| crystal | space group | system | functional | remark | result | experiment |
|---|---|---|---|---|---|---|
| amorphous In-Ga-Zn oxide (In:Ga:Zn = 1:2:1) | - | Ga atom (bonded to 5 O; 3.93 Å from the defect) at interstitial H (charge +1; as a hydroxyl; nearest metals In at 2.5 Å, Ga at 2.5 Å, In at 2.6 Å, Ga at 3.0 Å and Ga at 3.0 Å) | r2SCAN | such values missed their lab check; a learned potential made the glass; includes a lasting rearrangement of the glass | ⁷¹Ga quadrupolar coupling constant C_Q 10.0 MHz; quadrupolar asymmetry parameter ηQ 0.53 | - |
| gas-phase dissociative ionization e⁻ + PH2Me → PH2 + CH3⁺ + 2 e⁻ | - | - | ωB97M-V//ωB97X-D3(BJ) | not checked against measurements | 0 K thermochemical limit for the reaction 12.79 eV | - |
| amorphous WO3 with 4.1 OH per nm² (a model of tungsten's native oxide) | - | tricarbonyl(trimethylenemethane)ruthenium adsorbed on a full inhibitor layer of butylphosphonic acid (bound by BuPO3H2 + OH* → PC4H10O3* + H2O; 1.4 per nm²), less one molecule per cell,, 1.46 nm² cell, gas at 10 Pa | transition-state theory on optB88-vdW//r2SCAN+rVV10 | not checked against measurements; one patch of a glass that a learned potential made; with estimated vibrations | log₁₀ of the equilibrium fractional surface coverage of the undissociated molecule at 250 °C, reactions excluded -5.7 | - |
| Hf0.5Zr0.5O2 (polar orthorhombic, No. 29) doped with Y and Ta on 12.5% and 12.5% of the cation sites respectively | - | fully relaxed, one Hf12Zr12Y4Ta4O64 SQS, uniform switching through the tetragonal P4_2/nmc structure | LDA | not checked against measurements | activation barrier for ferroelectric switching 41.4 meV per formula unit; energy difference between the reversed and initial states at fixed dopant positions -3.0 meV per formula unit; ferroelectric polarization Ps along c, half of the total reversal 2P_s 55.6 μC cm⁻² | - |
| O/TiN(111) (1 ML in bulk-continuation N sites, 1/3 of the O present as OH) | - | surface Ti atom (bonded to 3 O, and to 2 Cl of the adsorbate; 1.0 Å above the adsorbate-free surface's top heavy atom) beside reacted Cl2 (split into 2 × Cl (on Ti)), adsorbate coverage of 1.08 per nm² | RPBE ΔSCF on r2SCAN+rVV10 geometries | its lab check passed, but had no case like this; an idealized termination; its calibration, in a metal, may not carry over; other products may be lower | Ti 2p3/2 binding energy (referenced to the Fermi level, calibrated to one measured line) 455.93 eV | - |
| an extra Sn atom in amorphous SiO2 | - | charge +1, Fermi level at mid-gap, mean over cells' lowest sites | HSE06 on r2SCAN geometries | not checked against measurements; a learned potential made the glass | E_sol vs. isolated Sn atom -1.07 eV | - |
| Li2AgIn | F-43m | - | PBEsol | - | unit cell dimension a 6.4837 Å | a = 6.58 Å (X-ray powder diffraction) |
| neutral loss of PF3 on electron ionization of gas-phase RuH2(PF3)3 (giving rearranged RuH2(PF3)2⁺ + 2e⁻) | - | - | ωB97M-V//ωB97X-D3(BJ) | not checked against measurements | 0 K thermochemical limit for the reaction 9.90 eV | - |